Simulation summary

r²SCAN run on InPd₂Sr (space group P6₃/mmc, No. 194), (101̄0) slab, 7.9 Å thick film finished: computed band gap = 0.00 eV
HSE06 run on Au₂GaMn (space group Fm3̄m, No. 225), (110) slab, 6.7 Å thick film finished: computed band gap = 0.00 eV
HISS+SOC run on hexagonal lanthanum oxide, (101̄1) slab, 5.9 Å thick film finished: computed band gap = 3.18 eV [expt.: bulk La2O3 (P-3m1): band gap = 6.0 eV]
MN12-SX run on As₃Fr₂ (space group Fmmm, No. 69) finished: computed band gap = 0.67 eV
BEEF-vdW run on Nb₂S₄Se₂W (space group Cm, No. 8), 2D sheet, 2-layer-thick film finished: computed band gap = 0.00 eV
r²SCAN run on uranium arsenide (UAs) (space group Pm3̄m, No. 221), (110) slab, 9.8 Å thick film finished: computed band gap = 0.00 eV [expt.: bulk UAs (Fm-3m): band gap = 0 eV (a metal, no gap)]
r²SCAN run on CuLi₂Sn₂ (space group I4₁/amd, No. 141) finished: computed band gap = 0.00 eV
HSE06 run on CN₄Nb₄Ta (space group I4mm, No. 107), (110) slab, 4.4 Å thick film finished: computed band gap = 0.00 eV
sX-LDA run on BaCaAsF, (101) film, about 8 Å thick (on the ordered crystal's own axes), with Zn for the outermost Ca finished: computed band gap = 1.27 eV
HSE06 run on HfMg₂O₄ (space group C2/m, No. 12), (100) slab, 10.6 Å thick film finished: computed band gap = 5.62 eV
HSE12 run on germanium ditelluride (GeTe₂) (space group I4̄2d, No. 122), (110) slab, 6.2 Å thick film finished: computed band gap = 0.00 eV [expt.: GeTe2 (phase not stated): optical gap = 0.84 eV (film, annealed at 60 °C, partly crystallised, Tauc plot)]
PBEsol run on AlInO₃ (space group C2/m, No. 12) finished: computed band gap = 2.47 eV
r²SCAN run on La2AgSn2 (space group P4/mbm), (100) surface, 11.4 Å film finished: computed band gap = 0.00 eV
HSE06 run on SZn₂Zr₄ (space group C2/m, No. 12) finished: computed band gap = 0.00 eV
HSE06 run on hafnium nitride (HfN), film, in (112̄0) orientation,, slab thickness of about 8 Å finished: computed band gap = 0.00 eV
PBEsol run on As₃La₈NS₃ (space group R3̄m, No. 166) finished: computed band gap = 0.00 eV
HSE06 run on AgGeInO₄ (space group I4̄, No. 82), (100) slab, 8.1 Å thick film finished: computed band gap = 2.35 eV
HSEsol run on Ba2GeAs2 (space group P21/c) finished: computed band gap = 0.91 eV
r²SCAN+rVV10 run on Co₄Cu (space group I4/m, No. 87), (100) slab, 8.2 Å thick film finished: computed band gap = 0.00 eV
HSE06 run on CrMoNbTa (space group F4̄3m, No. 216), (110) slab, 8.9 Å thick film finished: computed band gap = 0.00 eV
r²SCAN run on CaCuGaLa (space group F4̄3m, No. 216) finished: computed band gap = 0.00 eV
HSE03 run on Mg₃Zn₂ (space group Immm, No. 71), (100) slab, 8.8 Å thick film finished: computed band gap = 0.00 eV
HSE06 run on cadmium oxide (CdO), film, in (101̄0) orientation,, ca. 13 Å thick, outermost oxygen exchanged for selenium finished: computed band gap = 0.00 eV
HSE06 run on Au₃Bi₂In₂ (space group C2/m, No. 12) finished: computed band gap = 0.00 eV
vdW-DF-cx run on Mo₃ReS₁₀Ta (space group Cm, No. 8) (remark: doubtful: the gap is so narrow that the bands may be crossed or inverted) finished: computed band gap = 0.05 eV
HSE06 run on KPrS₂ (space group R3̄m, No. 166) finished: computed band gap = 0.00 eV
HISS run on tin monoxide (SnO) (space group Pca2₁, No. 29), 2D sheet, 2-layer-thick film finished: computed band gap = 3.18 eV [expt.: SnO (P4/nmm): optical gap = 4.2 eV (nanostructure, 1 layer, electron energy-loss onset)]
HSE06 run on MgZr2N3 (space group Pnma), (001) surface, 14.3 Å film finished: computed band gap = 0.00 eV
HSE06 run on Br₆CdCsY (space group P312, No. 149), (112̄0) slab, 3.6 Å thick film finished: computed band gap = 4.81 eV
WC run on Ag₂Nb₃ (space group I4/mmm, No. 139) finished: computed band gap = 0.00 eV
HSE06 run on Cs₂Ga₂OP₂ (space group C2/m, No. 12) finished: computed band gap = 2.04 eV
HSE06+D3 run on InS₃Sb (space group C2/m, No. 12), 2D sheet, 2-layer-thick film finished: computed band gap = 1.82 eV